| formula | symmetry | system | experiment | functional | remark | cell volume per atom [Å3/atom] |
|---|---|---|---|---|---|---|
| simple cubic Bi | Pm-3m, no. 221 | - | Bi (R-3m): volume = 35.39 Å³/atom (diffraction) | PET-OMat-S (machine-learned potential) | - | 35.3 |
| Na3AlP2 | C2/c | - | Na3AlP2 (Ibam): volume = 22.63 Å³/atom (diffraction) | DFT-PBEsol | doubtful: it relaxed to a cell whose proportions differ from the given one's by over 8% | 22.1 |
| orthorhombic FeAgF4 | Cmmm, no. 65 | uniaxial strain ε = -1.5% along [100] | - | PBE+U | - | 15.1 |
| PdCoSe2 | R-3m | -1.2% biaxial strain in the (0001) plane | - | PET-OMat-S (machine-learned potential) | - | 18.3 |
| β-SnSe | - | - | SnSe (Fm-3m): volume = 27.27 Å³/atom (diffraction) | DFT (LDA) | - | 24.7 |
| zinc-blende AlAs | F-43m | - | volume = 22.67 Å³/atom (diffraction) | MS2 | - | 23.0 |
| monoclinic Al4GaInN6 | Cm, no. 8 | ε_biax = +1.6% in the (100) plane | - | DFT-PBEsol | - | 11.6 |
| trigonal ZnHgS2 | P3m1, no. 156 | - | - | SevenNet-0 (machine-learned potential) | - | 23.5 |
| hexagonal LuGaO3 | P6_3/mmc, no. 194 | - | - | DFT-PBEsol | - | 12.9 |
| rhombohedral Zn2SeTe | R3m, no. 160 | - | - | Stillinger-Weber (force field) | - | 25.6 |
| Mo3Nb3Al2C4 | P-3m1 | -1.5% uniaxial strain along [11-20] | - | DFT-PBE | - | 12.9 |
| gamma-CuBr | F-43m | +2% biaxial strain in the (001) plane | unstrained CuBr (F-43m): volume = 23.09 Å³/atom (diffraction) | PET-OMAD-S (machine-learned potential) | - | 21.9 |